Compound  Space group  System  Theory  Remark  Result  measured
Mo₅Ge₃  #193  -  r2SCAN+rVV10  -  Mo spin moment 0.18 μB  -
α-InCl  -  -  revPBE  it relaxed far from the starting structure  V/N 39.9 Å^3/atom  volume 29.56 Å³/atom (diffraction)
wolframite InNbO₄  -  -  HSEsol  -  bulk elastic modulus 196 GPa  bulk modulus 179 GPa (wolframite)
Bi₁₂TiO₂₀  #197  -  AM05  -  isotropic shear modulus 29.7 GPa; E (polycrystalline average) 75.1 GPa; Poisson's ratio (polycrystalline average) 0.265; C11 112 GPa; C12 23.7 GPa; C13 23.7 GPa  C11 112 GPa (295 K, piezoelectric resonance), C12 26 GPa (295 K, piezoelectric resonance)
Hf₂InC MAX phase  -  -  r2SCAN, corrected for spin-orbit coupling  -  formation energy per atom -0.82 eV atom⁻¹  -
AuTeI  #14  -  r2SCAN0  -  computed band gap Eg 2.29 eV  optical gap 0.9 eV (approximate value, spectral reflectance)
Cs₂SnI₆ double perovskite  -  -  HSEsol  -  formation energy per atom -1.02 eV atom⁻¹  -
scheelite-type BaMoO₄  #88  -  HSE06+D3  -  computed minimum direct energy gap 5.74 eV  band gap 4.43 eV (Urbach fit of absorption edge)
cubic CsCaCl₃  -  geometry: r2SCAN-rVV10  HSE06  -  computed band gap Eg 6.86 eV  -
chalcopyrite ZnGeAs2  I-42d  -  r2SCAN+rVV10  -  isotropic shear modulus 44.2 GPa; E (polycrystalline average) 110 GPa; Poisson's ratio (polycrystalline average) 0.247; C11 113 GPa; C12 52.0 GPa; C13 52.9 GPa  -
LiN₃  #12  -  optB86b-vdW, Reuss's bound, as under hydrostatic pressure  -  bulk elastic modulus 34 GPa  bulk modulus 19.1 GPa (equation of state)
C14 Laves phase NbFe₂  #194  -  optB88-vdW  -  Nb spin moment 0.11 μB; Fe spin moment 1.26 μB  -
BiTeI  #156  -  HSE06+D3  without LO-TO splitting  highest phonon wavenumber at q = 0 (without LO–TO splitting) 162 cm^-1  highest zone-centre phonon 150 cm⁻¹ (trigonal layered ambient-pressure phase, single crystal, polarised Raman spectroscopy)
zinc blende BeSe  #216  r²SCAN-relaxed geometry  HSE06  -  computed band gap Eg 3.49 eV  band gap 4.2 eV
Li3NiCoMnO6  C2  -  B3LYP  -  V/N 8.6 Å^3/atom  -
Ni3Sn-type Sc₃In  -  -  SCAN  -  longitudinal acoustic velocity (vL) 5.25 km s⁻¹; transverse sound velocity vt 3.06 km s⁻¹; θ_Debye 356 K  Debye temperature 343 K (from elastic constants, sound velocity)